Ta2O5 (C2/m)
functional: HSE06
calculated minimum direct band gap: 4.98 eV
calculated band gap with SOC: 4.79 eV
ρ: 5.79 g/cc
E<sub>compound</sub> − E<sub>competing</sub> phases: 107 meV/atom
experiment: Ta2O5 (Amm2): band gap = 4.0 eV (powder, diffuse reflectance); Ta2O5 (phase not stated): band gap = 4.0 eV (approximate), density = 7.93 g/cm³ (298 K)

Ca<sub>2</sub>P<sub>2</sub>Se<sub>6</sub> (#14)
functional: HSE06
calculated minimum direct band gap: 3.24 eV
calculated band gap with SOC: 3.22 eV
ρ: 4.02 g/cc
E<sub>compound</sub> − E<sub>competing</sub> phases: -77 meV/atom

K<sub>31</sub>Ga<sub>11</sub>Te<sub>12</sub> (#143)
functional: HSE06
calculated minimum direct band gap: 1.02 eV
calculated band gap with SOC: 0.96 eV

GeO<sub>2</sub> (#62)
functional: HSE06
calculated minimum direct band gap: 4.48 eV
experiment: GeO2 (rutile, P42/mnm): optical gap = 5.35 eV (direct-allowed transition)

GaSiAsSe (#160)
functional: HSE06
calculated minimum direct band gap: 2.27 eV
calculated band gap with SOC: 1.64 eV

ZnGe<sub>2</sub>S<sub>3</sub> (#38)
functional: r2SCAN
calculated minimum direct band gap: 2.18 eV

Gd12Al16Si3O48 (R3)
functional: HSE06
calculated minimum direct band gap: 5.29 eV

LiPaO<sub>3</sub> (#20)
functional: HSE06
calculated minimum direct band gap: 3.75 eV

AgCuHgGeS<sub>4</sub> (#82)
functional: HSE06
calculated minimum direct band gap: 1.11 eV
ρ: 5.49 g/cc
E<sub>compound</sub> − E<sub>competing</sub> phases: 11 meV/atom

Ge2P2S6 (R-3)
functional: HSE06
calculated minimum direct band gap: 2.43 eV

Ca<sub>2</sub>Pt(OH)<sub>2</sub>S<sub>2</sub> (#12)
functional: HSE06
calculated minimum direct band gap: 2.85 eV

RbCuTiO3 (Cmcm)
functional: HSE06
calculated minimum direct band gap: 3.05 eV
calculated band gap with SOC: 2.79 eV

KBaZnAlTe<sub>4</sub> (#23)
functional: HSE06
calculated minimum direct band gap: 2.70 eV

BiTaO<sub>4</sub> (#15)
functional: HSE06
calculated minimum direct band gap: 4.16 eV
ρ: 9.03 g/cc
E<sub>compound</sub> − E<sub>competing</sub> phases: 8 meV/atom
experiment: BiTaO4 (P-1): band gap = 2.77 eV (powder, UV-visible diffuse reflectance); BiTaO4 (phase not stated): density = 9.149 g/cm³ (from XRD lattice parameters)

Na2S·5H2O (Cmcm)
functional: HSE06
calculated minimum direct band gap: 4.64 eV

Mg<sub>2</sub>CdSb<sub>2</sub> (#73)
functional: r2SCANh
calculated minimum direct band gap: 1.38 eV
calculated band gap with SOC: 0.98 eV
ρ: 4.52 g/cc
E<sub>compound</sub> − E<sub>competing</sub> phases: 12 meV/atom